Crystal & Symmetry & Case & Functional & Work function [eV] & measured \\
\hline
ZrMn4Si2 & P42/mnm & (211) surface & r2SCAN meta-GGA & 4.19 & - \\
epsilon-CoSi & - & (210) face, nonmagnetic calculation & r2SCAN meta-GGA & 4.88 & CoSi (P213): work function 4.87 eV (polycrystal) \\
SnGe & P2₁/m, monoclinic & (010) face & r2SCAN meta-GGA & 4.59 & - \\
V₄N₅ & I4/m, tetragonal & (001) face & r2SCAN meta-GGA & 4.09 & - \\
LaCoC & P4₂/mmc, tetragonal & (001) face, nonmagnetic calculation & DFT (PBEsol) & 1.85 & - \\
FeNiSbAs & P2₁/m, monoclinic & (110) face & r2SCAN meta-GGA & 4.77 & - \\
TiCuSi & Pnma & (112) surface & r2SCAN meta-GGA & 4.51 & - \\
PbSn₂ & C2/m, monoclinic & (10-1) face & r2SCAN meta-GGA & 4.14 & - \\
VTe₂ & C2/m, monoclinic & (001) face & r2SCAN+rVV10 & 5.18 & VTe2 (P-3m1): work function 4.7 eV (film, 1 layer, (001) face, 300 K, synchrotron photoemission) \\
CaNi4Ga2 & P42/mnm & (210) surface, no spin & r2SCAN meta-GGA & 3.50 & - \\
Ti₃BC₂ & Cmcm, orthorhombic & (101) face & r2SCAN meta-GGA & 4.22 & - \\
LiTaNb₂N₄ & Pnnm, orthorhombic & (101) face & r2SCAN meta-GGA & 3.47 & - \\
Fe₂ZnGa & P4/mmm, tetragonal & (111) face & r2SCAN meta-GGA & 4.75 & - \\
MgVMo3N6 & P-31m & (11-23) surface & r2SCAN meta-GGA & 4.74 & - \\
VAs & P63/mmc & (021) surface & r2SCAN+rVV10 & 4.88 & - \\
ScTaB4 & Immm & (102) surface & r2SCAN meta-GGA & 4.14 & - \\